Computed values

crystal & symmetry & case & method & remark & result & experiment \\
\hline
orthorhombic LiLaSnP$_{2}$ & Pmmm & neutral missing P atom, supercell size: 30 atoms, reference: pure elements & MACE-MPA-0 (machine-learned potential) & - & defect formation energy 0.57 eV & - \\
GaInO3 & R3c & - & GGA-PBEsol & - & V/N 11.1 Å³ per atom & GaInO3 (P63/mmc): volume 11.42 Å³/atom (diffraction) \\
Cd2HgSTe2 & Imm2 & (010) surface, 6.7 Å film & SCAN & - & valence band maximum below the vacuum level 5.32 eV & - \\
monoclinic MoPtS$_{3}$Se & Pm & isolated sheet, 3 layers thick & rVV10 & doubtful & electron affinity (EA) 5.53 eV & - \\
tetragonal KNaH$_{2}$ & P4/mmm & - & DFT-LDA & - & cell length a 3.634 Å; c 5.131 Å & - \\
tetragonal PdO & - & - & GGA-PBEsol & - & cell length a 3.034 Å; c 5.341 Å; crystallographic density D$_{x}$ 8.272 g/cm^3; average nearest-neighbor distance ⟨d$_{NN}$⟩ 2.021 Å; mean O–neighbor distance (4 nearest neighbors) 2.021 Å & a = 3.035, c = 5.325 Å (tetragonal), density 8.3 g/cm³ \\
In2GaAl2As5 & R3m & (11-20) surface, 6.2 Å film & r2SCAN meta-GGA & - & valence band maximum below the vacuum level 5.39 eV & - \\
rhombohedral Al$_{2}$NP & R3m & - & GGA-PBEsol & - & single-crystal elastic constant C44 47.77 GPa; Poisson's ratio ν$_{H}$ in the Hill approximation 0.325; calculated Vickers hardness (empirical relation) 6.520 GPa; longitudinal sound speed in the polycrystalline material 7.800 km s⁻¹; speed of sound (shear waves, polycrystal) 3.973 km s⁻¹; Debye temperature derived from elastic moduli 537.2 K & - \\
hexagonal ZnAg$_{3}$(0001) & P6$_{3}$/mmc & 11.6 Å thick film & r2SCAN meta-GGA & - & surface energy γ 0.91 J/m^2 & - \\
orthorhombic CaCdZn(010) & Ima2 & 8.0 Å thick film & GGA-PBE & - & E$_{vac}$ − E$_{F}$ 2.94 eV & - \\
hexagonal ZrSiC$_{2}$ & P6$_{3}$mc & - & MACE-MPA-0 (machine-learned potential) & - & V/N 13.5 Å³ per atom & - \\
HfW & Cmmm & (100) surface, 6.7 Å film & GGA-PBE & - & surface energy γ 2.29 J/m^2 & - \\
rhombohedral KBe$_{2}$BO$_{3}$F$_{2}$ & R32 & - & HSE06@PBE & - & computed widest gap in the density of states around E$_{F}$ 8.117 eV; computed E$_{gap}$ (HOMO-LUMO) 8.117 eV & optical gap 8.43 eV (UV absorption edge) \\
Li2AgPd & Fm-3m & (110) surface, 8.4 Å film & PW91 & doubtful: it includes the strain energy of another functional's geometry & surface energy γ 0.71 J/m^2 & - \\
monoclinic RuCoGeSi & P2$_{1}$ & - & DFT-LDA & - & density of electronic states g(E) within roughly 0.2 eV on either side of the Fermi level 0.707 states/eV per atom; DOS spin polarization near E$_{F}$ -13.91 %; maximum site-projected spin moment 0.495 Bohr magnetons & - \\
orthorhombic VNbO$_{4}$ & Imm2 & neutral missing vanadium atom, supercell size: 24 atoms, reference: pure elements & GGA-PBEsol & - & defect formation energy 2.70 eV & - \\
orthorhombic Ba$_{3}$ZrTi$_{2}$O$_{9}$ & Amm2 & neutral missing Ba atom (site 1 of 2), 30 atoms per supercell & HSE06 hybrid DFT & - & computed widest gap in the density of states around E$_{F}$ 3.212 eV; computed E$_{gap}$ (HOMO-LUMO) 0.000 eV; total magnetic moment per cell 2 Bohr magnetons; maximum site-projected spin moment 0.352 Bohr magnetons & - \\
cubic V$_{6}$PtSi & Pm$\bar{3}$ & neutral antisite vanadium on the Si sublattice, 32 atoms per supercell & GGA-PBE & doubtful: the moment doesn't fit the electron count, so bands are partly filled on this k-mesh & total magnetic moment per cell 1.777 Bohr magnetons; maximum site-projected spin moment 0.061 Bohr magnetons & - \\
rhombohedral Ru$_{4}$GeSi$_{3}$ & R3 & - & MACE-MPA-0 (machine-learned potential) & - & single-crystal elastic constant C44 97.08 GPa; Poisson's ratio ν$_{H}$ in the Hill approximation 0.240 & - \\
WMoS4 & P-3m1 & neutral W vacancy, 48-atom cell & GFN1-xTB (tight binding) & doubtful: it relaxed to a cell whose proportions differ from the given one's by over 8% & computed E$_{gap}$ (HOMO-LUMO) 0.028 eV & - \\
3R-MoSe$_{2}$ & - & - & HSE06@PBE & - & computed E$_{g}$ 1.15 eV & MoSe2 (3-layer polytype, R3m): optical gap 1.51 eV (nanostructure, 2 layers, photoluminescence) \\
monoclinic Li$_{6}$La$_{2}$C$_{2}$SeS & Cm & - & GGA-PBE & - & V/N 15.4 Å³ per atom & - \\
rock-salt ZnO & Fm-3m & neutral O vacancy, 54-atom cell & r2SCAN meta-GGA & - & computed widest gap in the density of states around E$_{F}$ 1.146 eV; computed E$_{gap}$ (HOMO-LUMO) 1.146 eV & undoped ZnO (P63mc): band gap 3.2 eV (300 K) \\
monoclinic K$_{6}$Cl$_{5}$Br(110) & P2/m & 3.9 Å thick film & GGA-PBE & - & average nearest-neighbor distance ⟨d$_{NN}$⟩ 2.911 Å; film thickness measured between the outermost atomic centers 3.262 Å; separation of the closest pair of atoms 2.826 Å & - \\